{"formula": "Cs2MoBr6", "sg": "Fm-3m", "case": "In substituting for Mo, 1 in 4", "xc": "r2SCAN+D3(BJ)", "average DOS within approximately ±0.4 eV of the Fermi level [states/eV per atom]": 0.285, "spin polarization around the Fermi energy [%]": 92.38, "M_tot per cell [μ_B]": 5, "highest spin magnetic moment among all atomic sites [μ_B]": 1.405}
{"formula": "HfPo", "sg": "P63/mmc", "case": "(11-20) surface, 9.3 Å film", "xc": "MS-PBEl", "remark": "doubtful: it includes the strain energy of another functional's geometry", "surface energy [J m-2]": 0.72}
{"formula": "Bi2Sb2S3Te3", "sg": "P2/m", "case": "2D sheet, 2-layer stack", "xc": "HISS", "valence band maximum below the vacuum level [eV]": 5.42}
{"formula": "LaPSe(010) surface", "sg": "Pnma", "case": "11.6 Å thick film", "xc": "HISS+SOC", "remark": "doubtful: the gap is so narrow that the bands may be crossed or inverted", "calculated energy band gap [eV]": 0.13}
{"formula": "TiPtO4", "sg": "I41md", "case": "(100) surface, 9.7 Å film", "xc": "r2SCAN", "avg. NN distance rNN [angstrom]": 1.915, "film thickness measured between the outermost atomic centers [angstrom]": 9.056, "shortest interatomic distance [angstrom]": 1.805}
{"formula": "Co5Cu2", "sg": "R-3m", "case": "(11-20) surface, 4.9 Å film", "xc": "PBEsol", "net spin moment [Bohr magnetons per atom]": 1.22}
{"formula": "Zr4PtIn2Ga", "sg": "I4/mmm", "xc": "SevenNet-l3i5 (machine-learned potential)", "remark": "doubtful: it relaxed to a cell whose proportions differ from the given one's by over 8%", "transverse acoustic velocity vT in polycrystalline form [km/s]": 1.585, "elastic Debye temperature θD [K]": 195.4}
{"formula": "cubic WO3", "case": "W-site Au, 1/8 substitution", "xc": "PBEsol", "substitution energy [eV]": 11.51}
{"formula": "CaAu2GaGe", "sg": "P4/nmm", "case": "(100) surface, 6.4 Å film", "xc": "HSE06", "average DOS within approximately ±0.2 eV of the Fermi level [states/eV per atom]": 0.493}
{"formula": "CaPd4Ga6", "sg": "P-6m2", "case": "Ga-site Al (11-fold site), 16.7% Al doping", "xc": "r2SCAN", "average DOS within approximately ±0.4 eV of the Fermi level [states/eV per atom]": 0.339}
{"formula": "zinc-blende ZnS", "sg": "F-43m", "case": "Zn-site Mn, 1/16 substitution", "xc": "LDA", "remark": "doubtful: it includes the strain energy of another functional's geometry", "substitution energy [eV]": 1.46}
{"formula": "Sc3Zr", "sg": "P-6m2", "case": "Zr-site Hf, 1/9 substitution", "xc": "SevenNet-0 (machine-learned potential)", "substitution energy [eV]": 0.06}
{"formula": "Zn2SnSe4", "sg": "P-42m", "case": "neutral Se vacancy, 28-atom cell, chemical potentials of the pure elements", "xc": "HSE06", "remark": "doubtful: it includes the strain energy of another functional's geometry", "E_form [eV]": 1.74}
{"formula": "Zn3AsCl3", "sg": "Pm", "xc": "r2SCAN", "a-axis length [angstrom]": 6.548, "b-axis length [angstrom]": 4.036, "c-axis length [angstrom]": 6.729}
{"formula": "Sr2PtH4", "sg": "I4/mmm", "case": "neutral native Pt interstitial, 35-atom cell, chemical potentials of the pure elements", "xc": "r2SCAN+D3(BJ)", "E_form [eV]": -0.11}
{"formula": "Cu10Sn3", "sg": "P63/m", "case": "Au substituting for Cu (site 1 of 4), 1 in 20", "xc": "r2SCAN-L", "remark": "doubtful: it includes the strain energy of another functional's geometry", "substitution energy [eV]": -0.08}
{"formula": "SnGeSeTe", "sg": "Cc", "case": "(010) surface, 8.4 Å film", "xc": "LDA", "calculated direct band gap [eV]": 0.681}
{"formula": "Ba2MgSeO6", "sg": "Fm-3m", "xc": "SOGGA", "remark": "doubtful", "orientationally averaged effective hole mass (harmonic average) [m₀]": 1.374}
{"formula": "SrRu2O6", "sg": "P-31m", "xc": "HSE06", "calculated energy gap between occupied and unoccupied states [eV]": 0.099}
{"formula": "Mo4N3", "sg": "Imm2", "case": "N-site O (site 2 of 2), 6.67% O doping", "xc": "r2SCAN", "a-axis length [angstrom]": 2.851, "b-axis length [angstrom]": 7.108, "c-axis length [angstrom]": 7.514, "mean dopant-site bond length (CN = 6) [angstrom]": 2.239, "change in cell volume per atom [%]": 0.290}
{"formula": "KPrS2", "sg": "R-3m", "xc": "PBEsol", "a-axis length [angstrom]": 4.138, "c-axis length [angstrom]": 21.68, "mass density [g/cm³]": 3.782, "avg. NN distance rNN [angstrom]": 2.910, "shortest interatomic distance [angstrom]": 2.814, "measured": "a = 4.192, c = 21.892 Å"}
{"formula": "AuAg4", "sg": "I4/mmm", "case": "(110) surface, 4.1 Å film", "xc": "LDA", "remark": "doubtful: it includes the strain energy of another functional's geometry", "surface energy [J m-2]": 1.57}
{"formula": "Y4PdZn2Al(10-10) surface", "sg": "R-3m", "case": "4.3 Å thick film", "xc": "r2SCAN", "avg. NN distance rNN [angstrom]": 2.870, "film thickness measured between the outermost atomic centers [angstrom]": 3.411, "shortest interatomic distance [angstrom]": 2.726}
{"formula": "BeP2(001) surface", "sg": "C2/c", "case": "3.7 Å thick film", "xc": "PET-OMAD-S (machine-learned potential)", "surface energy [J m-2]": 1.41}
{"formula": "ScFe12", "sg": "I4/mmm", "xc": "PBEsol", "average DOS within approximately ±0.4 eV of the Fermi level [states/eV per atom]": 1.309, "spin polarization around the Fermi energy [%]": 13.60, "highest spin magnetic moment among all atomic sites [μ_B]": 2.224}
{"formula": "MgYNi4", "sg": "F-43m", "case": "neutral Ni-on-Y antisite defect, simulation box of 24 atoms", "xc": "r2SCAN+rVV10", "average DOS within approximately ±0.4 eV of the Fermi level [states/eV per atom]": 0.970}
{"formula": "CoNi2InSb(11-20) surface", "sg": "P-6m2", "case": "6.2 Å thick film", "xc": "optB88-vdW", "surface energy [J m-2]": 1.33}
{"formula": "Mo2N3(010) surface", "sg": "Cm", "case": "8.5 Å thick film", "xc": "PBEsol", "calculated energy band gap [eV]": 0.00}
{"formula": "IrSnS4", "sg": "C2/m", "case": "2D sheet, 4-layer stack", "xc": "HSE12", "average DOS within approximately ±0.2 eV of the Fermi level [states/eV per atom]": 0.360}
{"formula": "Rb2N3I", "sg": "P4/mbm", "case": "N-site Ge (5-fold site), 1/12 substitution", "xc": "WC", "M_tot per cell [μ_B]": 1, "highest spin magnetic moment among all atomic sites [μ_B]": 0.489}
{"formula": "SrCaO2(110) surface", "sg": "P4/mmm", "case": "17.4 Å thick film", "xc": "LDA", "electron affinity (EA) [eV]": 0.42}
{"formula": "La5AlSe8", "sg": "I-4", "case": "Se-site Br (site 1 of 2), 1/16 substitution", "xc": "PBEsol", "substitution energy [eV]": 0.37}